Calculated properties

When the Zn₃Cu₂AuHf₃(101̄0) surface [P6̄2m] (slab thickness = 6.0 Å) is calculated with DFT-PBEsol, the work function φ is 4.0 eV.

We ran r²SCAN+SOC on the CuAuSrSi₂(100) surface [I4̄m2] (slab thickness = 8.5 Å) and found that its work function φ is 3.9 eV.

We ran DFT-r2SCAN on the Pt₃S₂Se₂Te₂(110) surface [C2/m] (slab thickness = 11.0 Å) and found that its work function φ is 5.3 eV.

We ran DFT (LDA) on the perovskite IrSrO₃(001) surface (slab thickness = 8.3 Å) and found that its work function φ is 5.4 eV. Experiment gives IrSrO3 (orthorhombic perovskite, Pnma) a work function of 5.3 eV (film, XPS secondary electron cut-off).

When a (110) film of GaNiTa (approximately 12 Å thick, with Al on the outermost Ga sites) is calculated with HISS+SOC, the work function φ is 4.4 eV.

When the Zn₂AuPd₆(010) surface [Fmmm] (slab thickness = 10.9 Å) is calculated with DFT-PBEsol, the work function φ is 5.1 eV.

When the (001) surface of MgYGe [I4/mmm] (22.7 Å film) is calculated with AM05, the work function φ is 2.5 eV.

When the IrSc₂Mg(110) surface [Fm3̄m] (slab thickness = 9.4 Å) is calculated with DFT-HSE06, the work function φ is 4.0 eV.